Crystal, Space group, System, Functional, Remark, Theoretical energy gap [eV], measured
Cd2SSe, P3m1, -, HSE06@PBE, -, 1.6, -
SrCeO₃ (strontium cerate), P3m1, -, HSE06 hybrid DFT, -, 3.6, -
AlN, F-43m, -, DFT-LDA, -, 3.3, "band gap 5.34 eV (zinc blende, indirect)"
rutile-type chromium dioxide, -, "(001) face, film thickness 4.4 Å", WC, -, 0.6, -
TiGeSi, Fdd2, "(100) face, film thickness 3.7 Å", DFT-LDA, -, 0.0, -
ordered Hg₀.₂₅Mg₀.₅Zn₀.₂₅S₀.₅Te₀.₅, P1, -, HSEsol, -, 1.0, -
ordered ZnSi₀.₅Ge₀.₅N₂, Pc, -, HSE06 hybrid DFT, -, 4.2, -
ordered HgS₀.₅Se₀.₅, P3m1, "(112̄0) face, film thickness 8.5 Å", HSEsol, -, 1.6, -
VNiTe₄, P2₁/m, -, DFT (PBEsol), -, 0.0, -
ordered Ga₂Al₀.₅In₀.₅ScO₆, P1, -, HSE06+D3(BJ)-ATM, -, 4.5, -
ferroelectric lithium niobate, -, "(112̄0) face, film thickness 7.7 Å", HSE06 hybrid DFT, -, 4.0, "bulk LiNbO3 (ferroelectric, R3c): optical gap 3.78 eV (direct, optical absorption)"
SiS₂ (silicon disulfide), Pa3̄, "(001) face, film thickness 5.7 Å", DFT (PBEsol), "doubtful: the cells may differ in a second way, such as a distortion that only some of them made, so their differences needn't come from the stated change", 1.0, -
TaNbSe8, P422, "(100) surface, 11.8 Å film", DFT (PBEsol), -, 0.0, -
SnSi₂Ge₃, Imm2, "(010) face, H-terminated 12.1 Å slab", HSEsol, -, 1.1, -
fcc scandium, -, "(111) face, film thickness 5.4 Å", r2SCAN meta-GGA, -, 0.0, "bulk Sc (P63/mmc): band gap 0 eV (a metal, no gap)"
ordered Si₀.₅Ge₀.₅, Pm, -, HSE06 hybrid DFT, -, 0.8, "Si0.5Ge0.5 (alloy, amorphous): optical gap 1.43 eV (film, hydrogenated a-Si,Ge:H, about 50 at.% Ge, magnetron sputtered, Tauc plot)"